First-principles data

antiperovskite Fe3NNi; r2SCAN; net magnetization: 1.94 T; spin polarization at EF: -72 % [experiment: saturation moment per atom = 1.43 μB (powder)]
La2NiIr4P3 (space group P-4m2); r2SCAN; net magnetization: 0.036 T; spin polarization at EF: -15 %
Zr4Co3Rh (space group R-3m); r2SCAN; net magnetization: 0.33 T; spin polarization at EF: 51 %
skutterudite Co4Sb12Sr; r2SCAN; net magnetization: 0.060 T; spin polarization at EF: 98 %
Ac2UNpN6 (space group Fm-3m); r2SCAN; net magnetization: 0.074 T
Br4CrNa (space group C2/m, no. 12); r2SCAN+U+rVV10; net magnetization: 0.22 T
FeHC5O4 (space group C2/m, no. 12); r2SCAN; net magnetization: 0.42 T; spin polarization at EF: -100 %
La2Pd4Sb3Ti (space group P-4m2, no. 115); r2SCAN; net magnetization: 0.061 T; spin polarization at EF: -3 %
Egyptian blue (space group P4/ncc, no. 130); r2SCAN; net magnetization: 0.058 T
AuPaRu2 (space group P4/mmm, no. 123); r2SCAN; net magnetization: 0.087 T; spin polarization at EF: 19 %
L21 GaMnNi2; r2SCAN; net magnetization: 1.15 T; spin polarization at EF: -57 % [experiment: saturation magnetisation = 0.603 T (Heusler, 290 K)]
tetragonal spinel FeMn2O4; r2SCAN+U; net magnetization: 0.60 T [experiment: FeMn2O4 (spinel): saturation moment per atom = 0.221 μB]